DFT results

r2SCAN meta-GGA predicts that VW$_4$C$_5$ in #187 has a calculated E$_{gap}$ of 0.00 eV.
AM05 gives Sc$_2$O$_3$ (scandium sesquioxide) in #148 (at 4 gigapascals) a calculated E$_{gap}$ of 4.18 eV. When Sc2O3 (Ia-3) at ambient pressure is measured, the band gap is 6.0 eV (approximate).
r²SCAN+rVV10 predicts that Hf3GeO8 in Pm-3m (on the lattice of Hf3ZrO8) has a calculated E$_{gap}$ of 0.00 eV.
PBE0@PBE gives HfZr$_3$O$_8$ in #12 (-4.5% axial strain along [010] at fixed cross-section) a calculated E$_{gap}$ of 6.33 eV.
RPBE predicts that YSc2InN4 in P2/m has a calculated E$_{gap}$ of 0.83 eV.
HSE06@PBE gives NaInCl$_4$ (sodium tetrachloroindate) in #166 (at 1.5 gigapascals) a calculated E$_{gap}$ of 3.10 eV.
GW (G₀W₀@PBE) gives GeSiO$_4$ in #65 ([001], [100] shear strain component = +3.38%) a calculated E$_{gap}$ of 5.55 eV.
DFT (PBEsol) predicts that Cu$_2$InAlO$_4$ in #12 (-0.5% biaxial strain parallel to (010)) has a calculated E$_{gap}$ of 0.97 eV.
DFT (PBEsol) predicts that Ge$_5$Si in #156 (at 1.5 gigapascals) has a calculated E$_{gap}$ of 0.36 eV.
DFT (PBEsol) predicts that In$_2$GaAs$_3$ in #156 (in the In$_2$GaP$_3$ lattice) has a calculated E$_{gap}$ of 0.00 eV.
HSE06@PBE predicts that BAl$_3$As$_4$ in #38 (+3% (100) biaxial strain, out-of-plane dimension fixed) has a calculated E$_{gap}$ of 0.90 eV.
vdW-DF-cx gives Mn$_4$Bi$_3$As in #187 (in the Mn$_4$Sb$_3$As lattice) a calculated E$_{gap}$ of 0.00 eV.
HSE06@PBE gives a 2D sheet of GaSe (gallium monoselenide) a calculated E$_{gap}$ of 2.60 eV.
HSE06@PBE gives moschelite (HgI) in I4/mmm (+0.75% uniaxial strain along [100]) a calculated E$_{gap}$ of 2.18 eV. When HgI (I4/mmm) is measured, the band gap is 2.37 eV (at 300 K, by optical absorption, on a single crystal).
PBE0@PBE gives K$_2$SnO$_3$ (potassium metastannate) in #62 (+4.5% biaxial strain parallel to (100)) (remark: doubtful: the step to a band edge, which was taken from another method's bands, may not hold here) a calculated E$_{gap}$ of 4.54 eV.
PW91 gives CuSn4 in I4/mmm a calculated E$_{gap}$ of 0.00 eV.